A neutral vacancy on the antimony sublattice in LaSb3Te6 (P2_1/m) was studied in r²SCAN+rVV10, where its change in total cell magnetization due to one vacancy equals 0.00 μB.
Bi2Mg4O9 (bismuth magnesium oxide) (P1) (without spin polarization) was studied in r²SCAN, where its density equals 6.33 g cm⁻³ and its E_coh equals 4.48 eV per atom.
TiGe2O6 (C2/c) was studied in r²SCAN, where its magnetic moment equals 0.00 μ_B/atom.
the Ta-W-Os compound Ta3W2Os (Cmmm) was studied in r²SCAN, where its V/N equals 16.5 A^3/atom.
Within r²SCAN, CaNi3Sb2 (calcium nickel antimonide) (C2/m) is found to have an incompressibility of 103 GPa.
In the lab, KNiF3 (Pm-3m) shows a band gap of 6.2 eV (cubic perovskite, approximate value). Within r²SCAN, perovskite potassium nickel trifluoride (Pm-3m) is found to have a calculated energy band gap of 3.24 eV.
L12 Pd3Pb (compare: elements) was studied in DFT-LDA, where its calculated Kohn–Sham gap in the local-density approximation (LDA) equals 0.00 eV.
A (301)-oriented surface of Sr-Ag-Zn compound SrAg9Zn2 (I4_1/amd) was studied in r²SCAN, where its surface energy equals 0.93 J/m2.
CaGeF6 (R-3) was studied in a hybrid's calculation of manganese's light (HSE06 ΔSCF on r²SCAN+U's structure, scaled to measurement), where its Eem(Mn²⁺) equals 2.43 eV.
Within r²SCAN, Mn5Cd2Si (manganese cadmium silicide) (I4/mmm) is found to have a density of 7.04 g cm⁻³, an energy above the convex hull of competing phases of 89 meV atom⁻¹, an E_coh of 2.92 eV per atom and a N(EF) of 0.50 per eV per atom.
In experiments on SnS2 (P-3m1), the bulk modulus is 27.9 GPa. Within r²SCAN+rVV10, tin(IV) sulfide (I4/mcm) is found to have an incompressibility of 61 GPa.
the Ta-Nb compound Ta3Nb (P4/mmm) was studied in r²SCAN, where its modulus of rigidity equals 58 GPa and its Young's modulus E equals 157 GPa.
Within r²SCAN+rVV10, Rb3As2Cl9 (Pnma) is found to have a min ω_opt(Γ) of 25 cm-1 and a highest Γ-point phonon frequency including LO–TO splitting of 335 cm-1.
Within RPBE, the (001) surface of MgAg6Zn6 (Immm) (remark: on the MgAg4 side of (001), next to Ag and Mg) is found to have an activation barrier Ea for O2(ads) dissociation calculated with the RPBE functional of 0.13 eV, a final-state energy EFS for O2 dissociation (adjacent fragments, RPBE) of -3.19 eV and a DFT-RPBE transition state energy for dissociative chemisorption of O2 of -0.99 eV.
As measured, GaTaO4 (P2/c) has a band gap of 4.61 eV (powder, diffuse reflectance). gallium tantalate (C2/m) was studied in HSE, where its calculated energy band gap equals 5.82 eV.
Within r²SCAN+rVV10, Ca16Bi31AsO64 (Cm) is found to have a calculated energy band gap of 2.05 eV.
Within the study of doping limits (r²SCAN, against HSE06's band edges), Mg3MoO6 (R-3) is found to have a p-type doping limit relative to the valence band maximum of 2.05 eV and a CBM energy minus n-type Fermi-level pinning energy of 0.01 eV.
Sb3AsTe6 (P2_1/m) was studied in r²SCAN, where its calculated energy band gap equals 0.18 eV.
ZrPt5As (zirconium platinum arsenide) (P4/mmm) was studied in r²SCAN (remark: with spin-orbit coupling), where its energy above the convex hull of competing phases equals 45 meV atom⁻¹.
NaHf2N3 (sodium hafnium nitride) (Cmcm) was studied in r²SCAN, where its magnetic moment equals 0.00 μ_B/atom.
Ta3Mo3N4 (tantalum molybdenum nitride) (P4mm) was studied in r²SCAN, where its density equals 12.72 g cm⁻³, its energy above the convex hull of competing phases equals 62 meV atom⁻¹, its E_coh equals 6.85 eV per atom and its N(EF) equals 0.30 per eV per atom.
Ba3SnO4 (barium tin oxide) (P2_1/c) was studied in r²SCAN, where its magnetic moment equals 0.00 μ_B/atom.
HfTiSi4O12 (C2) was studied in HSE, where its magnetic moment equals 0.00 μ_B/atom.
Within r²SCAN, Os16Ga48O (osmium gallium oxide) (Fmmm) (without spin polarization) is found to have a density of 9.32 g cm⁻³, an E_coh of 4.44 eV per atom and a N(EF) of 0.248 per eV per atom.